First-principles data

corundum-type indium oxide (R-3c), (0001)-oriented surface, 4.9 Å film | HSE06 | calculated bandgap: 2.56 eV [experiment: bulk In2O3 (corundum (α), R-3c): optical gap 3.7 eV]
Nb₂Cr₃Mo (R-3m) | HSE06 | calculated bandgap: 0.00 eV
Pd₂NiTe₆ (P-31m), (10-10)-oriented surface, 6.0 Å film | HSE06 | calculated bandgap: 0.00 eV
Pu₂Rh₂In (P4/mbm) | HSE06 | calculated bandgap: 0.00 eV
monoclinic lithium zirconate | LDA | calculated bandgap: 3.81 eV [experiment: smallest direct gap 5.5 eV (powder, UV-vis diffuse reflectance)]
YNi2CuGa4 (R-3m), (11-20) surface, 10.1 Å film | LDA | calculated bandgap: 0.00 eV
Mn2AgAl3 (P4/mmm), (101) surface, 10.7 Å film | HSE06 | calculated bandgap: 0.00 eV
Pt₆Ni₅Al (C2/m), (100)-oriented surface, 12.9 Å film | HSE06 | calculated bandgap: 0.00 eV
In₃Al₂AsSb₄ (C2) | HSE06 | calculated bandgap: 0.99 eV
Pb₃Hg₃SeTeS₄ (Cm) | HSE06 | calculated bandgap: 1.30 eV
PdNb₂S₂Se₄ (C2/m), two-dimensional crystal, 1 layer | optB88-vdW | calculated bandgap: 0.00 eV
Co₂Pt₂NiAl, (010)-oriented slab, about 7 Å thick (on the ordered crystal's own axes), with Ru for the outermost Al | HSE06 | calculated bandgap: 0.00 eV
K₂TiBr₄I₂ (C2/m) | TPSS | calculated bandgap: 1.44 eV
CaCu₂Al (R3m), (11-20)-oriented surface, 10.4 Å film | MS-PBEl | calculated bandgap: 0.00 eV
YbPb₃ (Pm-3m), (111)-oriented surface, 11.1 Å film | HSE06 | calculated bandgap: 0.00 eV [experiment: bulk YbPb3 (L1_2, Pm-3m): band gap 0 eV (a metal, no gap)]
Ti₄AuAsN₂ (P-6m2) | rev-vdW-DF2 | calculated bandgap: 0.00 eV
Sr₂Ca₄La (P3m1) | WC | calculated bandgap: 0.00 eV
InGa₃, (100)-oriented slab, about 8 Å thick ({110} on the underlying tetragonal axes), with Pd for the outermost Ga | HISS | calculated bandgap: 0.00 eV
CsAcTe₂ (R-3m), (11-20)-oriented surface, 7.2 Å film | PBEsol | calculated bandgap: 1.28 eV
LaAlGe (lanthanum aluminum germanide), (110)-oriented slab, about 8 Å thick, with In for the outermost Al | PBEsol | calculated bandgap: 0.00 eV
Ba₃SrTaNbO₉ (P3m1) | HSE06 | calculated bandgap: 4.49 eV
Sn₇C (P-43m) | LDA | calculated bandgap: 0.00 eV
MgPb₂S₃ (Immm), (010)-oriented surface, 11.5 Å film | LDA | calculated bandgap: 0.95 eV
SrAg₂Te₂ (I4/mmm), (100)-oriented surface, 8.4 Å film | HSE06 | calculated bandgap: 1.06 eV